Computed values

1. Ge2SiN4 (R3m): PBE+D3(BJ) CBM effective mass 0.37 m_0
2. delafossite CuInO2 (R-3m): DFT-PBE mean atomic volume 14.2 A^3/atom; vs experimental value: volume 13.60 Å³/atom (diffraction)
3. Cs2PbSnBr6 (Fm-3m), uniaxially strained by -0.8% along [001]: DFT-PBEsol (remark: doubtful: the result may have an error that comes from the set-up or the analysis) CBM effective mass 0.14 m_0
4. Sc4Ga3N7 (C2/m): PET-OMat-S (machine-learned potential) lowest zone-centre optic mode frequency (negative when imaginary) -117.5 cm^-1